First-principles data

formula & symmetry & system & expt. & functional & remark & result \\
\hline
nickel aluminum germanide (Ni15Al4Ge) & P4/mmm, No. 123 & strained +1.5% in shear between [110] and [001] & - & CHGNet 0.3.0 (machine-learned potential) & - & energy relative to the unstrained cell 0.463 meV/atom; shear stress 0.906 GPa \\
NaMgBO3 & C2/c, No. 15 & -1% [100] uniaxial strain & NaMgBO3 (C2/c): a = 5.013, b = 8.801, c = 5.528 Å (295 K, powder X-ray diffraction, on the paper's own axes) & DFT-PBE & - & lattice constant a 5.007 Å; lattice constant b 8.903 Å; lattice constant c 5.586 Å; density 2.871 g/cm³; mean distance to the nearest neighbour 1.689 Å; shortest distance from Mg to its first shell of neighbours 2.081 Å \\
w-aluminium nitride & - & - & electronic permittivity = 4.6, refractive index = 2.15 (infrared) & DFT-PBE & - & lowest optical phonon at the zone centre (negative if imaginary) 236.5 cm⁻¹; mean electronic relative permittivity 4.550; long-wavelength refractive index (mean over directions) 2.133; birefringence (extraordinary less ordinary index) 0.051 \\
hafnium zirconium titanium nitride (HfZrTiN3) & P3m1, No. 156 & - & - & MS2 & doubtful: it includes the strain energy of another functional's geometry & formation energy -1.83 eV per atom \\
intermetallic TiCo2Al2 & I4/mmm, No. 139 & - & - & DFT-PBE & - & lattice constant a 2.790 Å; lattice constant c 17.22 Å; density 5.442 g/cm³; mean distance to the nearest neighbour 2.530 Å; shortest distance from Co to its first shell of neighbours 2.427 Å; longest distance from Co to its first shell of neighbours 2.954 Å \\
In3SbSe3Te3 & Cm & - & - & DFT-PBE & doubtful: the gap is so narrow that the bands may be crossed or inverted & computed band gap 0.06 eV \\
Ga2AlP2Sb & P3m1, No. 156 & - & - & DFT-r2SCAN & without LO-TO splitting & highest zone-center phonon frequency 397 cm⁻¹ \\
intermetallic Pt3Cd3Zn2 & Pmm2, No. 25 & - & - & PET-OMAD-S (machine-learned potential) & - & volume 16.1 Å³ per atom \\
WC-type NbN & P-6m2 & - & volume = 10.44 Å³/atom (diffraction) & DFT-PBE & - & volume 10.9 Å³ per atom \\
PbZrO2Se & P4/mmm, No. 123 & 2.5 GPa & - & DFT-PBEsol & - & change in volume -2.280 % \\
intermetallic DyNiGa4 & Cmcm, No. 63 & - & - & DFT-PBE & - & lattice constant a 4.108 Å; lattice constant b 15.29 Å; lattice constant c 6.583 Å \\
Au3Bi2PS6 & P-3m1, No. 164 & - & - & DFT-HSE06 & - & computed band gap 0.00 eV \\
Mo4SSeTe6 & Pm, No. 6 & +0.75% [010] uniaxial strain & - & DFT-r2SCAN & - & mean electron effective mass 0.59 electron masses \\
SrGeTeS6 & P312, No. 149 & - & - & DFT-PBEsol & doubtful: the gap is so narrow that the bands may be crossed or inverted & computed band gap 0.11 eV \\
RbBe2BO3F2 & R32, No. 155 & - & optical gap = 8.18 eV (UV absorption edge) & HSE06@PBE & - & computed band gap 7.92 eV \\
cadmium copper oxide (CdCuO2) & R3m, No. 160 & uniaxially strained by +1% along [0001], zero transverse strain & - & DFT (LDA) & - & net magnetic moment 0.00 μB per atom \\
HgZn3Se2Te2 & Pmm2, No. 25 & - & - & Stillinger-Weber (force field) & - & bulk modulus 64 GPa \\
delta-MoN & P63mc & +1.5% uniaxial strain along [0001] & - & DFT-PBEsol & - & density of states within about 0.4 eV of the Fermi level 0.423 states/eV per atom; energy relative to the unstrained cell 4.564 meV/atom; uniaxial stress, positive in tension 9.438 GPa \\
PbGeSi14 & P-42m, No. 111 & -0.8% [001] uniaxial strain & - & DFT-PBE & - & volume 21.6 Å³ per atom \\
InBBi2 & R3m, No. 160 & keeping the InBSb2 lattice & - & DFT-PBEsol & doubtful & mean Fermi velocity 5.178 10⁵ m/s \\
TiVGe2Si2 & F222, No. 22 & keeping the TiTaGe2Si2 lattice & - & AM05 & - & density of states within about 0.2 eV of the Fermi level 0.381 states/eV per atom \\
magnesium metagermanate & I4/mcm, No. 140 & 5 GPa & - & DFT-PBE & - & mean electron effective mass 0.31 electron masses \\
cubic perovskite CaSnO3 & Pm-3m & - & - & DFT-r2SCAN & doubtful & hole mass (harmonic mean over directions) 1.040 m_e \\
CsCl-type MnPd & - & +2% [001] uniaxial strain & - & DFT-PBEsol & - & density 9.530 g/cm³; mean distance to the nearest neighbour 2.634 Å; shortest distance from Pd to its first shell of neighbours 2.634 Å; longest distance from Pd to its first shell of neighbours 2.634 Å; mean transverse strain -1.437 % \\